Simulation summary

RPBE predicts that B20 CoGe in P2_13, no. 198 has a lowest optical phonon at the zone centre (negative if imaginary) of 115.5 cm⁻¹.
PBE gives orthorhombic Co2Ni2Si7Ge in Fmm2, no. 42 a density of states within about 0.4 eV of the Fermi level of 0.217 states/eV per atom.
PBE predicts that VNb2GeSi5 in I4mm (at 3 GPa) has a change in volume of -1.771 %.
r2SCAN gives orthorhombic RbKCoO2 in P2_12_12_1, no. 19 a net magnetic moment of 0.0 μB per atom.
PBEsol predicts that hexagonal ScAl2Sb3 in P-6m2, no. 187 (remark: without LO-TO splitting) has a highest zone-center phonon frequency of 286 cm⁻¹.
PBEsol predicts that cubic Sr2HfPbO6 in Fm-3m, no. 225 has a volume of 14 Å³ per atom.
PBE gives cubic Hf3ZrN4 in Pm-3m, no. 221 a volume of 12 Å³ per atom.
PBEsol predicts that tetragonal SrSe2 in I4/mcm, no. 140 (with the lattice vectors of SrS2) (remark: doubtful) has a static dielectric constant of 11.
LDA (VWN) predicts that orthorhombic LaAlO3 in Imma, no. 74 has a calculated band gap of 3.7 eV. When LaAlO3 (perovskite, R-3c) is measured, the band gap is 5.6 eV.
PBEsol gives In5P2As3 in C2 a volume of 27 Å³ per atom.
PBE gives monoclinic Y2HfSiO7 in Cm, no. 8 a calculated band gap of 4.7 eV.
Tersoff (force field) predicts that zinc-blende ZnO (uniaxially strained by -3% along [111]) has a volume of 12 Å³ per atom. Experimentally, unstrained ZnO (P63mc) has a volume of 11.90 Å³/atom (293 K, diffraction).